DFT results

Rb2Mn2O3 (I213) / r²SCAN / largest spin moment on one atom: 4.280 μB
PtSiZr (No. 62) / PET-MAD-S 1.6 (machine-learned potential) / volume: 16 Å³/atom [measured: volume 16.17 Å³/atom (295 K, diffraction)]
LiAgTe (P4/nmm) / PBEsol / formation energy: -0.4 eV/atom
ZnAl2P2I2 (C2), -2% biaxial strain in the (001) plane / PBE / longest distance from P to its first shell of neighbours: 2.306 Å / strain normal to the (001) plane: 1.749 %